## TiW2NbO8, film, in (010) orientation,, thickness ≈ 10 Å, indices referred to the ordered cell
optPBE-vdW results
density of states within about 0.2 eV of the Fermi energy: 0.587 states/eV per atom

## Zr2Nb2Fe4AsP3 in Pm
MS0 results
density of states within about 0.4 eV of the Fermi energy: 0.588 states/eV per atom

## BaIn2Ga(010) surface in Amm2, 12.6 Å thick film
HSE06 results
calculated VBM–CBM gap: 0.00 eV

## LaFe2PN(100) surface in Cmcm, 5.6 Å thick film
r²SCAN+rVV10 results
γ_surf: 2.12 J m-2

## In3PAs2 in P21, V_As× center (site 2 of 2), 24-atom simulation cell, with respect to the elemental phases
r2SCAN results
ΔEf: 2.74 eV

## V3W3Ge2(10-10) surface in R32, 7.9 Å thick film
r2SCAN results
nearest-neighbor distance averaged over all atoms: 2.468 Å
geometric slab thickness excluding atomic radii: 6.381 Å
smallest interatomic separation: 2.399 Å

## Mg2AuAg, film, in (110) orientation,, approximately 9 Å thick, with Pd on the outermost Ag sites
r2SCAN results
remark: doubtful: the k-mesh, or the interpolation on it, may be too coarse
work function φ: 4.05 eV

## triclinic CuWO4 in P-1, Ag_W center, substitution level 1/4
HSE06 results
remark: not the ground state
calculated largest gap near EF: 1.519 eV
calculated HOMO-LUMO energy gap ΔEHL: 1.519 eV
net spin magnetization integrated over the cell: 3 Bohr magnetons
maximum site-projected spin moment: 0.799 Bohr magnetons
experiment: undoped CuWO4 (P-1): band gap = 2.3 eV

## IrPt11Ag4 in P4/mmm, middle dopant–dopant configuration
PET-OMat-S (machine-learned potential) results
defect pairing energy (negative when pairing is favourable): 0.045 eV

## AgCu2Ga2 in P4/mbm, Zn_Cu center, substitution level 1/12
r2SCAN results
density of states within about 0.4 eV of the Fermi energy: 0.205 states/eV per atom

## IrCo4Cu3Al8 in Pmm2, Pd_Cu center (next to 8 Al, 5 Cu and 1 Ir), substitution level 1/6
HSE06 results
remark: doubtful
ΔE_sub: -1.63 eV

## InMoO4F in C2/m, Ta_Mo center, substitution level 1/4
r²SCAN0 results
calculated largest gap near EF: 3.252 eV
calculated HOMO-LUMO energy gap ΔEHL: 3.213 eV
net spin magnetization integrated over the cell: 1 Bohr magnetons
maximum site-projected spin moment: 0.730 Bohr magnetons

## Ca2Ga3Al(010) surface in Cm, 4.5 Å thick film
LDA results
calculated VBM–CBM gap: 0.00 eV

## Pd4SiP(110) surface in I41/amd, 8.0 Å thick film
MS-PBEl results
work function φ: 4.70 eV

## YbPd2Si2 in I4/mmm, V_Yb× center, 25-atom simulation cell, with respect to the elemental phases
revTPSS results
remark: doubtful: it includes the strain energy of another functional's geometry
ΔEf: 4.27 eV

## GeSe in R-3m, 2D slab, 1L
LDA results
remark: doubtful
valence band maximum below the vacuum level: 5.69 eV
experiment: GeSe (orthorhombic layered, Pnma): ionisation energy = 5.48 eV (XPS)

## Ca2MgAu(110) surface in P4/mmm, 7.6 Å thick film
sX-LDA results
work function φ: 2.96 eV

## AgCu2BiF8 in I422, neutral F vacancy, 24-atom cell, from the pure elements
HSE06 results
remark: doubtful: it includes the strain energy of another functional's geometry
ΔEf: 3.75 eV

## LaIrGe2, (001) film, about 9 Å thick
HSE06 results
work function φ: 4.13 eV

## RuPd5GeSi2 in Amm2
PET-OMAD-S (machine-learned potential) results
lowest zone-centre optic mode frequency (negative when imaginary): -45.13 1/cm

## RaGaAs in P3m1, As_Ga× center, 27-atom simulation cell, with respect to the elemental phases
r²SCAN+SOC results
remark: doubtful: it includes the strain energy of another functional's geometry
ΔEf: 0.10 eV

## La3Co2Ge4 in C2/m, (010) surface, 4.2 Å film
HISS results
density of states within about 0.2 eV of the Fermi energy: 0.448 states/eV per atom

## W2Fe3Al2 in R3m, Co_Fe center (site 3 of 3), substitution level 1/12
PBEsol results
ΔE_sub: 0.20 eV

## Nb4SnSe8 in F-43m, Ge_Sn center, substitution level 1/4
PBEsol results
calculated HOMO-LUMO energy gap ΔEHL: 0.000 eV